{"compound": "beta-GaS", "system": "two-dimensional (2D) nanosheet, 4 layers thick", "method": "PBE+D3(BJ)", "energy of cleavage [J m⁻²]": 0.3}
{"compound": "monoclinic Pb4SnS2Se3", "space_group": "C2/m, no. 12", "system": "neutral interstitial O, 30-atom host supercell", "method": "r2SCAN", "greatest distance moved by any host atom [Å]": 0.473}
{"compound": "orthorhombic LiCl", "space_group": "Immm, no. 71", "system": "S substituting for Cl, (110)-oriented, in-plane biaxial strain of +1.5%, 1 of 27 sites doped", "measured": "undoped LiCl (Fm-3m): band gap 9.4 eV", "method": "HSE06", "calculated widest gap in the density of states around E_F [eV]": 4.872, "calculated ε(lowest unoccupied) − ε(highest occupied) [eV]": 1.840, "M_tot per cell [Bohr magnetons]": 1, "maximum site-projected spin moment [Bohr magnetons]": 0.491}
{"compound": "trigonal Te", "space_group": "P3_221, no. 154", "system": "(10-11) face, 8.4 Å thick layer", "method": "PBEsol+SOC", "γ_surf [J m⁻²]": 0.3}